Sc$_{3}$Pd$_{4}$ (R-3) | r²SCAN | rigidity modulus 28 GPa | elastic modulus 78 GPa
TlCu$_{3}$Se$_{3}$ (R-3) | r²SCAN | rigidity modulus 13 GPa | elastic modulus 34 GPa
zircon-type lutetium phosphate (I4$_{1}$/amd) | r²SCAN | rigidity modulus 76 GPa | elastic modulus 197 GPa [experiment: shear modulus 73.3 GPa (Hill average of elastic constants measured by Brillouin scattering), Young's modulus 192.1 GPa (Hill average of elastic constants measured by Brillouin scattering)]
ZrIrSn (P-62m) | GGA-PBEsol | rigidity modulus 70 GPa | elastic modulus 185 GPa
Ag$_{2}$SiTe$_{2}$Se (Cmc2$_{1}$) | r2SCAN+rVV10 | rigidity modulus 13 GPa | elastic modulus 36 GPa
Cu$_{2}$CdSnTe$_{2}$Se$_{2}$ (C2) | r2SCAN+rVV10 | rigidity modulus 21 GPa | elastic modulus 56 GPa
Co$_{3}$Al$_{2}$Si (P-3m1) | r²SCAN | rigidity modulus 119 GPa | elastic modulus 301 GPa
CaHg$_{2}$ZnTe$_{4}$ (I-4) | r2SCAN+rVV10 | rigidity modulus 8 GPa | elastic modulus 22 GPa
nickel hexacyanoplatinate (NiPt(CN)$_{6}$) (Fm-3m) | r²SCAN | rigidity modulus 18 GPa | elastic modulus 50 GPa
Y$_{4}$PbS$_{2}$ (Cmcm) | r2SCAN+rVV10 | rigidity modulus 27 GPa | elastic modulus 73 GPa
Ge5Te6 (C2/m) | r2SCAN+rVV10 | rigidity modulus 18 GPa | elastic modulus 48 GPa
SrLaMgNbO$_{6}$ (Pc), no spin | r²SCAN | rigidity modulus 81.1 GPa | elastic modulus 206 GPa
ThCr2Si2-type SmCo2Si2 | GGA-PBEsol | rigidity modulus 98 GPa | elastic modulus 243 GPa
AlSiS (R-3m) | r2SCAN+rVV10 | rigidity modulus 27 GPa | elastic modulus 66 GPa
Ca$_{35}$PdN$_{12}$Te$_{18}$ (P1) | r²SCAN | rigidity modulus 32 GPa | elastic modulus 80 GPa
Gd$_{2}$CoSn$_{6}$ (Cmmm) | r²SCAN | rigidity modulus 43 GPa | elastic modulus 107 GPa